DFT results

Compound; Space group; System; Method; Remark; Result; measured
beta-As2Te3; R-3m; -3% uniaxial strain parallel to [0001]; r²SCAN+D3(BJ); without LO-TO splitting; ω_max(Γ) 203 cm⁻¹; unstrained As2Te3 (R-3m): highest zone-centre phonon = 198.3 cm⁻¹ (powder, 295 K, Raman scattering)
ZrTiW4Mo6 intermetallic; C2/m; lattice fixed to that of ZrTiV4Mo6; r²SCAN+SOC; -; density of states within about 0.4 eV of the Fermi energy 0.563 states/eV per atom; -
Sb2S2Te; R-3m; +1.5% biaxial strain parallel to (0001); HSE06+D3(BJ); -; calculated energy gap 1.06 eV; -
Sr2GeO4; I4/mmm; -; HSE06+BSE; -; 589 nm refractive index with excitonic contributions included 2.045; -
CsZnSbBr6; P312; -; DFT (PBEsol); doubtful; electron effective mass 0.90 m_e; -
CaIr2SiPb; I4mm; lattice fixed to that of CaIr2SiGe; DFT (PBEsol); -; lowest zone-center optical phonon frequency (negative if imaginary) 96.35 cm⁻¹; -
cobalt zinc germanide (Co2Zn2Ge); P-3m1; -0.8% uniaxial strain parallel to [11-20]; DFT (r2SCAN); -; "lattice parameter a 3.940 angstrom; c 4.950 angstrom; density 8.065 g/cc; average nearest-neighbour interatomic distance 2.393 angstrom; distance from cobalt to the closest atom in its first coordination shell 2.340 angstrom; d_max from Co to its first coordination shell 2.608 angstrom"; -
tetragonal YC2; I4/mmm; +1% biaxial strain parallel to (001); DFT (PBEsol); -; "density of states within about 0.2 eV of the Fermi energy 0.254 states/eV per atom; mean Fermi velocity ⟨vF⟩ 9.362 10⁵ m/s; energy difference ΔE with respect to the unstrained lattice 2.241 meV/atom; average in-plane stress (tensile positive) 2.627 GPa"; -
RbVBr3; P63/mmc; -; DFT (r2SCAN); not the ground state; formation enthalpy -1.70 eV/atom; -
PtAl7; Fm-3m; -; DFT (PBEsol); without LO-TO splitting; ω_max(Γ) 373 cm⁻¹; -
magnesium cadmium zinc selenide (MgCdZn2Se4); I-42m; -; MACE-MPA-0+D3(BJ) (machine-learned potential); -; "C44 26.88 GPa; Poisson's ratio (Hill) 0.347; polycrystalline P-wave velocity 4.042 km s⁻¹; transverse wave speed cT in a polycrystalline solid 1.958 km s⁻¹; θD^el 224.1 K"; -
CdGaSbS; R3m; -; PET-MAD-S 1.6 (machine-learned potential); -; formation enthalpy -0.51 eV/atom; -
La6MnZnN2; I4/mmm; -; HSE03; doubtful; "shear modulus (VRH average) 27.82 GPa; Young's modulus (Voigt–Reuss–Hill average) 69.55 GPa; ω_max(Γ) of the simulation cell 356.5 cm⁻¹; Poisson's ratio (Hill) 0.250; polycrystalline P-wave velocity 3.616 km s⁻¹; transverse wave speed cT in a polycrystalline solid 2.087 km s⁻¹"; -
Cs2HfCl4Br2; C2/m; -; AM05; doubtful: it includes the strain energy of another functional's geometry; formation enthalpy -1.88 eV/atom; -
strontium nickel copper antimonide (Sr2NiCuSb2); P-6m2; +2.4% biaxial strain parallel to (0001); DFT (r2SCAN); -; lattice strain perpendicular to the (0001) planes -1.721 %; -
V6RhGa intermetallic; Pm-3; -; HISS; -; "Poisson's ratio (Hill) 0.351; polycrystalline P-wave velocity 6.572 km s⁻¹; transverse wave speed cT in a polycrystalline solid 3.149 km s⁻¹; θD^el 448.0 K"; -
AgGeSb; F-43m; -; DFT (r2SCAN); -; mean atomic volume 23.5 Å³ per atom; -
cesium sodium tin chloride (CsNaSn2Cl6); R3; -; PET-MAD-S 1.6 (machine-learned potential); -; "C44 4.89 GPa; Poisson's ratio (Hill) 0.367; polycrystalline P-wave velocity 1.984 km s⁻¹; transverse wave speed cT in a polycrystalline solid 0.909 km s⁻¹; θD^el 94.84 K"; -
zirconium molybdenum nitride (ZrMo2N); P4/nmm; -; DFT (r2SCAN); -; "phonon-limited basal-plane resistivity at 300 K 18.95 μΩ-cm; c-axis electron-phonon resistivity at 300 K 58.44 μΩ-cm; electron-phonon coupling parameter 0.688; mean free path of electrons at 300 K 7.588 nm"; -
Nb3S5Te; Cm; -; rev-vdW-DF2; doubtful: it includes the strain energy of another functional's geometry; formation enthalpy -1.08 eV/atom; -
Sn4SSe2Te; C2/m; -; DFT (r2SCAN); -; lowest zone-center optical phonon frequency (negative if imaginary) -76.72 cm⁻¹; -
B2 VRu; Pm-3m; -1% biaxial strain in the (111) plane; HISS; -; calculated energy gap 0.00 eV; unstrained VRu (CsCl type, Pm-3m): band gap = 0 eV (a metal, no gap)
ZnCd3STe3; Cm; -; DFT (PBEsol); doubtful; "average electronic part of the relative permittivity 8.601; polarization-averaged long-wavelength refractive index 2.933"; -
Ti5WZn2 intermetallic; I4/mmm; -; DFT (PBEsol); -; mean atomic volume 15.5 Å³ per atom; -
BaAlIn3 intermetallic; I4mm; -; PET-OMAD-S (machine-learned potential); -; bulk modulus K 41 GPa; -
AuCu2Al intermetallic; Pmmm; -; DFT (PBEsol); -; "density of states within about 0.2 eV of the Fermi energy 0.315 states/eV per atom; mean Fermi velocity ⟨vF⟩ 9.320 10⁵ m/s; shear modulus (VRH average) 28.50 GPa; Young's modulus (Voigt–Reuss–Hill average) 80.43 GPa; free-carrier plasma energy averaged over all directions 7.895 eV; bulk resistivity × MFP, directional mean 8.307 10⁻¹⁶ Ω m²"; -
Cu2ZnSnS2Te2; Fmm2; under an applied pressure of 4 GPa; DFT (PBEsol); without LO-TO splitting; ω_max(Γ) 313 cm⁻¹; -
Cr4Ru intermetallic; I4/m; +1% biaxial strain parallel to (001); DFT (PBEsol); -; "density of states within about 0.2 eV of the Fermi energy 1.156 states/eV per atom; energy difference ΔE with respect to the unstrained lattice 3.692 meV/atom; average in-plane stress (tensile positive) 5.018 GPa"; -
ScInN2; R-3m; +1.6% biaxial strain in the (0001) plane; DFT (LDA); -; calculated energy gap 1.81 eV; -
V4GeSn3; P-43m; -; AM05; not the ground state; net spin moment 0.86 μB/atom; -
barium calcium ruthenium sulfide (Ba2CaRuS6); I4/m; -; DFT (PBEsol); -; lowest zone-center optical phonon frequency (negative if imaginary) -114.8 cm⁻¹; -
TiZr4 intermetallic; R-3m; -; MACE-MPA-0 (machine-learned potential); without LO-TO splitting; ω_max(Γ) 123 cm⁻¹; -